With r2SCAN, we obtain for FeTaO4 (P2/c) a ΔH_f of -2.52 eV/atom.
With PBE, we obtain for RuCo2 (C2/m) a ΔH_f of 0.17 eV/atom.
Calculations on Mn2CoPdGe2 (P-6m2) with MACE-MPA-0 (machine-learned potential) yield a ΔH_f of -0.21 eV/atom.
With SevenNet-0+D3(BJ) (machine-learned potential), we obtain for NaBiZr2O6 (P4/mmm) a ΔH_f of -2.51 eV/atom.
With PBEsol, we obtain for PtAgCuGa (Pmmm) a ΔH_f of -0.23 eV/atom.
With AM05, we obtain for B3PSb2 (P3m1) (remark: doubtful: it includes the strain energy of another functional's geometry) a ΔH_f of 0.22 eV/atom.
Calculations on Sr2ZrSnO6 (Amm2) with MACE-MPA-0+D3(BJ) (machine-learned potential) yield a ΔH_f of -2.95 eV/atom.
As measured, Fe4N (Pm-3m) has a formation enthalpy of -10.8 kJ/mol (298 K). Calculations on gamma′-Fe4N (Pm-3m) with SevenNet-0 (machine-learned potential) yield a ΔH_f of -0.04 eV/atom.
With PBE+D3(BJ), we obtain for CdPbO2 (P4mm) a ΔH_f of -0.94 eV/atom.
Calculations on YGaN2 (I41/amd) with SevenNet-l3i5 (machine-learned potential) yield a ΔH_f of -0.83 eV/atom.
With PET-OMat-S (machine-learned potential), we obtain for LiAgB2Ge2 (P-3m1) a ΔH_f of 0.28 eV/atom.
Calculations on Pb2TiHfO6 (Pmm2) with LDA yield a ΔH_f of -2.71 eV/atom.
Calculations on NaSe2NbO7 (Cmcm) with vdW-DF-cx yield a ΔH_f of -1.55 eV/atom.
Calculations on PbLaAlO4 (I4mm) with PBE yield a ΔH_f of -2.52 eV/atom.
With SevenNet-0 (machine-learned potential), we obtain for an isolated sheet of AuCuO4Cl2 a ΔH_f of -0.17 eV/atom.
Calculations on TaWMoN3 (P-6m2) with PET-OMAD-S (machine-learned potential) yield a ΔH_f of -0.73 eV/atom.
Experimentally, Ti2Ag (I4/mmm) has a formation enthalpy of -6.901 kJ/mol (powder, direct synthesis calorimetry). Calculations on Ti2Ag (I4/mmm) with optB88-vdW yield a ΔH_f of -0.07 eV/atom.
Calculations on VTa2C3 (P-3m1) with revPBE (remark: doubtful: it includes the strain energy of another functional's geometry) yield a ΔH_f of -0.56 eV/atom.
With LDA, we obtain for Fe2Pt2PdNi (Cm) a ΔH_f of -0.11 eV/atom.
Calculations on SrPbHf2O6 (I-42m) with AM05 (remark: doubtful: it includes the strain energy of another functional's geometry) yield a ΔH_f of -3.12 eV/atom.
Calculations on Ca6SnO8 (Fm-3m) with PBEsol yield a ΔH_f of -2.84 eV/atom.
With PBE, we obtain for Ga5AlAs6 (R3) a ΔH_f of -0.36 eV/atom.
With PET-OMAD-S (machine-learned potential), we obtain for PbCdS2 (Cm) (remark: doubtful: it includes the strain energy of another functional's geometry) a ΔH_f of -0.40 eV/atom.
Calculations on Ta4Cr2N3 (C2/m) with MACE-MPA-0 (machine-learned potential) yield a ΔH_f of -0.68 eV/atom.
Experimentally, TiO2 (rutile, P42/mnm) has a formation enthalpy of -944 kJ/mol (298 K). With SevenNet-0 (machine-learned potential), we obtain for TiO2-II a ΔH_f of -3.07 eV/atom.
Measurements on Ge3N4 (phase not stated) find a formation enthalpy of -67 kJ/mol (298 K). Calculations on Ge3N4 (I-43d) with LDA (remark: doubtful: it includes the strain energy of another functional's geometry) yield a ΔH_f of -0.32 eV/atom.
Measurements on AgCl (Fm-3m) find a formation enthalpy of -0.6581 eV/atom (cubic, 298 K). Calculations on rock-salt AgCl (Fm-3m) with r2SCAN+D3(BJ) yield a ΔH_f of -0.64 eV/atom.
Calculations on CdZnCl4 (C2/m) with BLYP+D3 yield a ΔH_f of -1.47 eV/atom.
Calculations on Ru2IrAg (C2/m) with TPSS (remark: doubtful: it includes the strain energy of another functional's geometry) yield a ΔH_f of 0.40 eV/atom.
Calculations on ZnMnTe2 (P-3m1) with PBEsol (remark: not the ground state) yield a ΔH_f of -0.05 eV/atom.
With SCAN, we obtain for VIr3 (Pm-3m) a ΔH_f of -0.65 eV/atom.
With LDA, we obtain for VTa2NbSe8 (Pmmm) (remark: doubtful: it includes the strain energy of another functional's geometry) a ΔH_f of -0.61 eV/atom.